Simulation summary

Crystal & Space group & observed & Theory & Remark & Calculated bandgap energy [eV] \\
\hline
orthorhombic BaSnOS & Pbcm & - & HSE06 hybrid DFT & - & 3.4 \\
RhSbS & Pmn21 & - & HSE06 hybrid DFT & - & 0.6 \\
AgWO4 & P2/c & - & HSE06 hybrid DFT & - & 1.3 \\
orthorhombic Tl$_3$NpTe$_4$ & Cmmm & - & HSE06 hybrid DFT & - & 0.0 \\
Tl2HgSiTe4 & I-42m & - & HSE06 hybrid DFT & - & 0.9 \\
orthorhombic Na$_2$LaReN$_4$ & Pmn2$_1$ & - & HSE06 hybrid DFT & - & 3.6 \\
trigonal MgScInCl$_6$ & P$\bar{3}$1c & - & r2SCAN+rVV10 & - & 2.7 \\
rhombohedral Ba$_3$Pd$_2$Ag & R$\bar{3}$c & - & r2SCAN meta-GGA & - & 0.0 \\
orthorhombic K$_5$SbO$_4$F$_2$ & Amm2 & - & HSE06 hybrid DFT & - & 4.8 \\
RbAuF2 & P63/mmc & - & HSE06 hybrid DFT & - & 4.5 \\
trigonal weberite Na$_2$MnGaF$_7$ & - & - & HSE06 hybrid DFT & - & 4.6 \\
N2O & Pnma & - & HSE06 hybrid DFT & - & 7.5 \\
FeAsTe & P21 & - & HSE06 hybrid DFT & - & 1.1 \\
Ag2Zr(BO3)2 & C2/m & - & HSE06 hybrid DFT & - & 3.0 \\
Mg2PdAl3 & R-3m & - & r2SCAN meta-GGA & - & 0.0 \\
monoclinic Pb$_2$MgIrO$_6$ & P2$_1$/c & - & HSE06 hybrid DFT & - & 0.5 \\
orthorhombic Sr$_4$Fe$_4$O$_{11}$ & Cmmm & - & HSE06 hybrid DFT & - & 1.6 \\
SmPt₂Si₂ & P4/nmm & band gap 0 eV (a metal, no gap) & r2SCAN meta-GGA & 4f levels left out & 0.0 \\
trigonal KLiTeI$_6$ & P312 & - & HSE06 hybrid DFT & - & 2.5 \\
rhombohedral YSc$_2$MgAu$_4$ & R$\bar{3}$m & - & r2SCAN meta-GGA & - & 0.0 \\
LiBi(CO3)2 & R-3 & - & r2SCAN meta-GGA & - & 4.3 \\
monoclinic Ba$_3$Au$_2$Sb$_2$ & C2/m & - & HSE06 hybrid DFT & - & 0.0 \\
orthorhombic MgInMoO$_4$ & Imma & - & HSE06 hybrid DFT & - & 2.0 \\
Na2LiIrH6 & P-3m1 & - & HSE06 hybrid DFT & - & 4.6 \\
orthorhombic Na$_2$H$_2$P$_2$O$_7$ & Fddd & - & r2SCAN meta-GGA & - & 6.0 \\
monoclinic CuAuF$_5$ & C2/c & - & HSE06 hybrid DFT & - & 3.9 \\
Tl2GeTeO6 & R3 & - & HSE06 hybrid DFT & - & 3.2 \\
Rb3Ag2NiCl8 & P-3m1 & - & HSE06 hybrid DFT & - & 0.0 \\
orthorhombic LiBr·H$_2$O & Cmcm & - & HSE06 hybrid DFT & - & 5.7 \\
La2SbSe & P4/mmm & - & r2SCAN+rVV10 & - & 0.0 \\
orthorhombic PrBO$_3$ & - & - & r2SCAN meta-GGA & 4f levels left out & 5.2 \\
C₁₃H₁₂AgN₃S₂ & No. 2 & - & HSE06 hybrid DFT & - & 3.5 \\